PBEsol (partly with r2SCAN force constants) + T-matrix and Boltzmann transport predicts that an As-on-Si substitution (As_Si) in 4H-CSi (4H polytype, quasi-cubic (k) Si site, charge +1, no free-carrier scattering, 1e20 defects/cm³, 300 K, relaxation-time approximation) (remark: the same calculation in r2SCAN missed its lab check on dopants that give free carriers; the defect's scattering is probably a little low) has an upper cutoff frequency for 50% of the cumulative phonon thermal conductivity of 3.2 THz and a phonon MFP Λ at κ_cum/κ_L = 50% of 900 nm.

DFT (r2SCAN) gives a Si monovacancy (V_Si) in zircon-type HfO4Si (net spin 4 μB at charge +2 and 3 μB at charge +1, in a metastable form at charge +1) (remark: the same atoms are lower as another defect; such energies were too low in their lab check) an E_em^vert (e⁻ capture, initial q = +2) of 4.75 eV and a vertical valence-band-to-defect transition energy, initial charge +2 of 1.24 eV.

DFT-LDA predicts that Ruddlesden-Popper Sr3Ti2O7 with 2 Ti replaced by Hf per 2 formula units (lowest arrangement found, stress-free, space group Cc, the ideal Ruddlesden-Popper cell's axes a ≤ b, single domain at 0 K and fixed strain) (remark: the same calculation in r2SCAN+rVV10 missed its lab check; the cell is polar, so this may be a frozen ferroelectric's response) has an orientationally averaged static dielectric constant of 47.9, an a-axis static dielectric constant of 62.2, a static dielectric constant along b of 62.2 and a static ε_r along c of 19.4.

ωB97X-D3(BJ) predicts that gaseous Mo(cod)(CO)4 (name: tetracarbonyl(1,5-cyclooctadiene)molybdenum) has a Hirshfeld partial charge on molybdenum of 0.24 e, a Hirshfeld charge on the 1,5-cyclooctadiene ligand of 0.05 e, a Hirshfeld q_min(CO ligand) of -0.11 e and a most positive Hirshfeld charge on a single CO ligand of -0.04 e.

LC-ωPBE-D3(BJ)/SMD//B3LYP-D4 predicts that the transformation of Ge(OH)3(OGeF2(OH)) into GeF2(OH)(OOH) and Ge(OH)4 by reaction with H2O2 under aqueous conditions (undissociated molecules at 1 mol/L in pure water, no explicit solvent) (remark: checked against only a few measurements) has a reaction Gibbs energy Δ_rG at 25 °C of 27.6 kJ mol⁻¹.

DFT (PBEsol) predicts that MoP (P-6m2) (WC-type structure, in tension along [10-10], other stresses relaxed) has a Cauchy stress at 15% tensile strain of 29.8 GPa, a Cauchy stress at 17.5% tensile strain of 31.2 GPa, a Cauchy stress at 18.4% tensile strain of 31.3 GPa, a Cauchy stress at 20% tensile strain of 31.1 GPa and a Cauchy stress at 22.5% tensile strain of 29.1 GPa.

transition-state theory on optB88-vdW//r2SCAN+rVV10 gives the reaction O-H* + Hf(NMe2)4 → O-Hf(NMe2)3* + HNMe2 (Hf(NMe2)4 = tetrakis(dimethylamido)hafnium) at a full inhibitor layer of acetic acid (bound by AcOH + OH* → C2H3O2* + H2O; 3.4 per nm²), less one molecule per cell, on amorphous SiO2 with 4.1 OH/nm² (1.45 nm² cell, gas at 10 Pa) (remark: not checked against measurements; from a constrained structure, not a true saddle; one patch of a glass that a learned potential made; the slab has a lower form; with estimated vibrations) a log10 of net reaction events per site per second at 150 °C, disregarding competing reactions of 4.1, a log10 of net reaction events per site per second at 250 °C, disregarding competing reactions of 4.0 and a log10 of net reaction events per site per second at 350 °C, disregarding competing reactions of 3.3.

optB88-vdW//rev-vdW-DF2 gives BH2OC(CF3)(CHC(CF3)(O))* → hfac* + BH2* on Ir(211) (hfac: hexafluoroacetylacetonate) (remark: the same calculation in rev-vdW-DF2 missed its lab check; a lower path, on which other bonds change too, may exist; the barrier may be far too high, as the path may not begin at the reactant's lowest pose; further bonds break past the saddle) a TS energy vs. gas-phase reactant of -1.84 eV.

r2SCAN + Boltzmann transport with a constant relaxation time gives Al3Ni5 (Cmmm) (r2SCAN structure, axes c < a < b) (remark: this method missed its lab check on Hall coefficients for a constant mean free path) an ordinary R_H (B ∥ a, B → 0, 295 K) of -0.565 ×10⁻¹⁰ m³/C, an ordinary Hall effect (OHE) coefficient in a weak b-axis magnetic field at 295 K (negative for electrons) of -2.82 ×10⁻¹⁰ m³/C, a low-field ordinary Hall coeff. (295 K, B ∥ c, n-type negative) of -0.646 ×10⁻¹⁰ m³/C and an ordinary ⟨R_H⟩ (295 K, B → 0, orientation average) of -1.34 ×10⁻¹⁰ m³/C.

DFT (r2SCAN) predicts that RhGe4 (P3121) has an a of 6.213 angstrom and a lattice parameter c of 7.832 angstrom. When it is measured, a = 6.194, c = 7.803 Å (300 K, X-ray diffraction).

HSE06 (relaxed in HSE06) predicts that H interstitial in amorphous In-Zn-O (In:Zn = 1:5) (150-atom sample no. 5) (remark: a learned potential made the glass; not checked against measurements; the RPA puts such levels lower in energy) has a charge transition level ε(+1/-1) below the CBM using the lowest-energy site of each charge state (-1 state restricted to the hydride) of -0.87 eV and a depth of the thermodynamic transition level ε(+1/-1) below the CBM, using the most stable site for each charge of -0.71 eV.

DFT (r2SCAN) gives a Ga atom (bonded to 5 O at 1.86 to 2.08 Å) in glassy Ga2O3 (defect-free, quenched sample 4) (remark: such values missed their lab check; a learned potential made the glass) a nuclear quadrupole coupling constant C_Q of ⁷¹Ga of 7.0 MHz and an asymmetry parameter of the nuclear quadrupole interaction of 0.86.

B2GP-PLYP-D3(BJ)//ωB97X-D3(BJ) gives the gas-phase ion-pair formation e⁻ + NFCl → NF⁺ + Cl⁻ + e⁻ (remark: not checked against measurements) a thermochemical threshold at 0 K of 10.65 eV.

HSE06 on r2SCAN geometries predicts that an O atom (bonded to 2 In, 1 Ga and 1 Zn at 1.86 to 2.23 Å) in InGaZnO4 (amorphous, low density, 5.53 g/cm³) (defect-free, quenched sample 4) (remark: such values missed their lab check; a learned potential made the glass) has a ¹⁷O quadrupole coupling C_Q (eQV_zz/h) of -2.40 MHz.

r2SCAN ΔSCF gives an O atom (neighbours Ga at 1.91 Å (which has 4 O), Ga at 1.95 Å (6 O), In at 2.15 Å (4 O); 2.25 Å from the defect) at an O vacancy holding one H (charge +1; as H on metal; the missing O was bonded to 2 In and 1 Ga; nearest metals Ga at 1.9 Å, In at 2.0 Å, In at 2.1 Å, Ga at 3.4 Å and In at 3.6 Å) in a-InGaO (In:Ga = 2:1) (remark: not checked against measurements; a learned potential made the glass; without the cell's charged background, about 0.2 eV higher per unit of positive charge) a ΔBE(O 1s) relative to the O mean in the defect-free film of 0.04 eV.

ωB97X-D3(BJ) predicts that the insertion reaction AlH(CH3)2 + SiH2 → Al(SiH3)(CH3)2 in the gas phase has a distance in the product between the formerly bonded Al and H atoms of 3.29 angstrom, a BO_Mayer(Al–H) of the broken bond in the product of 0.00, a length of the newly formed Al–Si bond in the product of 2.45 angstrom, a product Mayer bond order for the newly created Al–Si bond of 0.90, a length of the newly formed Si–H bond in the product of 1.49 angstrom and a product Mayer bond order for the newly created Si–H bond of 0.94.

r2SCAN+rVV10 predicts that SiMe3Cl adsorbed on fluorinated anatase TiO2(101), with 5.2 terminal F and 5.2 bridging F per nm² (coverage 0.86 per nm², intact) has a shortest nonbonded Cl···Ti distance between adsorbate Cl and surface Ti of 4.06 angstrom and a largest change in silicon-chlorine bond length on adsorption of 0.012 angstrom.

optB88-vdW//rev-vdW-DF2 predicts that CCHCHCC adsorbed on Rh(211) (remark: the same calculation in rev-vdW-DF2 missed its lab check) has a formation energy relative to CH4(g) and H2(g) of 5.15 eV.

HSE06 on r2SCAN geometries predicts that an In atom (neighbours O at 2.05, 2.13, 2.16, 2.19 and 2.22 Å; nearest metal Zn at 3.05 Å; 3.3 Å from the defect) at interstitial H (charge 0; as H on metal; nearest metals Zn at 1.7 Å, In at 2.2 Å, Zn at 2.3 Å, Zn at 2.7 Å and In at 3.2 Å) in a-InZnO (In:Zn = 1:2) (remark: a learned potential made the glass; the structure isn't a minimum in HSE06; this method's Ga and In couplings were 30 to 70% too small in two measured radicals; the isotropic part lacks core polarization; this form is never the stable one in HSE06) has an isotropic ¹¹⁵In HFCC of -29.6 MHz, a ¹¹⁵In hyperfine coupling tensor principal component (smallest in magnitude) of -28.5 MHz, a principal hyperfine parameter A_ii of ¹¹⁵In (second largest in magnitude) of -29.4 MHz and an A_max(¹¹⁵In) (hyperfine principal value of largest magnitude) of -30.8 MHz.

ωB97M-V without VV10//ωB97X-D3(BJ) gives gaseous NbO2 (name: niobium dioxide) (remark: not checked against measurements) an orientationally averaged static electronic polarizability of 13.2 Å³.

PBEsol + defect scattering theory gives Lu on the Al site (Lu_Al) in Al3Lu (Pm-3m) (remark: not checked against measurements) a Δρ_0/c in the dilute limit of 18.6 μΩ cm per at.%.

B2GP-PLYP-D3(BJ)//ωB97X-D3(BJ) gives the gas-phase dissociative ionization e⁻ + Si(OH)(OMe)2 → Si(OMe)2 + OH⁺ + 2 e⁻ (remark: not checked against measurements) a thermochemical threshold at 0 K of 16.30 eV.

r2SCAN+rVV10//rev-vdW-DF2 predicts that C14 TiZn2 (P63/mmc) (remark: only collinear orders in a small cell were searched) has a net magnetisation per formula unit of 1.37 Bohr magnetons and a maximum local magnetic moment of 1.24 Bohr magnetons.

LAK on r2SCAN geometries gives an O atom (bonded to 3 In and 1 Zn; 3.89 Å from the defect) at interstitial H (charge -1; as a hydroxyl; nearest metals In at 2.3 Å, In at 2.4 Å, In at 2.4 Å, In at 2.8 Å and In at 2.9 Å) in a-InGaZnO (In:Ga:Zn = 3:1:2) (remark: such values missed their lab check; a learned potential made the glass; it may ionize in a larger cell; metals trap two of the electrons, and in HSE06 such forms are almost never as stable as charge +1) a ¹⁷O quadrupole coupling C_Q (eQV_zz/h) of -2.08 MHz.

ωB97M-V//ωB97X-D3(BJ) gives gaseous Ta(NtBu)F2 (name: (tert-butylimido)difluorotantalum) (remark: not checked against measurements) an IE_v of 8.35 eV, an adiabatic ionization potential of 7.89 eV, an EA_vert of 1.41 eV, an electron affinity E(optimized neutral) − E(optimized anion) of 1.46 eV and an anion vertical electron detachment energy (VEDE) of 1.53 eV.

r2SCAN+rVV10 on r2SCAN geometries predicts that the recoil ejection of NH from the surface of β-Si3N4(0001) with 6.0 Si-H and 6.0 NH per nm² (kick along the outward normal to the group NH as a whole, which has 2 N-Si bonds to the surface and whose N lies 1.22 Å below the highest atom, 1.50 nm² cell at 0 K) (remark: not checked against measurements) has an unrelaxed removal energy of neutral NH (all atoms fixed) of 7.49 eV.

transition-state theory on rev-vdW-DF2//r2SCAN+rVV10 predicts that the reaction N-H* + MoOCl4 → N-MoOCl3* + HCl on AlN(0001), with NH2 on three in four of the top Al atoms and NH3 on the rest (1.00 nm² cell, gas at 10 Pa) (remark: this method missed its lab check on sticking probabilities; an electron probably moves on adsorption; other bonds change too; the adsorbed molecule is an ion; the polar slab has an unscreened field) has an Arrhenius activation energy referenced to the adsorbed state at 250 °C of 0.66 eV and a common logarithm of the forward reaction rate coefficient (per second, from the adsorbed state) at 250 °C of 5.3.

RPBE ΔSCF on r2SCAN+rVV10 geometries gives a C atom (bonded to 3 F and C; one of 2 alike) of intact adsorbed hexafluoroacetylacetone (enol) on adsorbate-free cubic-phase TaN(100) with structural distortion (coverage 0.65 per nm²) (remark: not checked against measurements; the thin slab distorts; the surface is metastable, as it has a lower form; the slab is probably too thin, so it may be 0.4 eV off) a core-level C 1s binding-energy shift (relative to C bonded to 3 F and C in gaseous Hhfac, 1.34, 1.34, 1.34 and 1.52 Å from its heavy neighbours, after adding the adsorbate-free surface's work function) of -3.51 eV.

r2SCAN ΔSCF on HSE06 geometries gives the mean line of the regular Al atoms inside the Al0.5Ga0.5N in a stack of coherently strained Al0.5Ga0.5N on GaN(0001) (remark: one small model of the interface; the alloy is an ordered stand-in) an Al 2p BE referenced to the GaN VBM (calibrated to a single experimental peak) of 72.25 eV.

ωB97M-V/C-PCM//B3LYP-D4 predicts that the aqueous cleavage of the Si-N bond of Si(NH2)3-N(SiH3)2 (a cluster model of silicon nitride) by H3PO4 (3 further explicit waters, etchant at 1 mol/L, associative path) (remark: this method missed its lab check; the change with temperature is unreliable; probably overstates the barrier, as another protonated group would leave first; ωB97M-V's Si-N barriers are far below those from measured etch rates) has a log10 of the Eyring rate constant per bond (s⁻¹) at 80 °C and 1 M etchant of 1.2 and a log10 of the Eyring rate constant per bond (s⁻¹) at 160 °C and 1 M etchant of 3.2.

rev-vdW-DF2//r2SCAN+rVV10 gives the reaction BH3(g) + H* → BH2* + H2(g) (exchange with a surface group; the two bonds swap partners) at a surface Si atom that is rebonded to a step on stepped H-covered Si(001)-(2×1) with SB steps of the rebonded type (4.73 nm² cell) (remark: not checked against measurements; other bonds change too) a reaction energy from separated reactants to separated products of -0.79 eV, a reaction energy excluding product desorption (separated reactants to adsorbed products) of -0.85 eV and an E_des (product) of 0.06 eV.

scalar-relativistic Hartree-Fock gives a pair of neutral Rb and Pd atoms in vacuum (lowest electronic state found, head-on collision, by centre-of-mass energy) (remark: not checked against measurements) a classical turning point at 1000 eV of 0.666 angstrom and a classical turning point at 3000 eV of 0.4718 angstrom.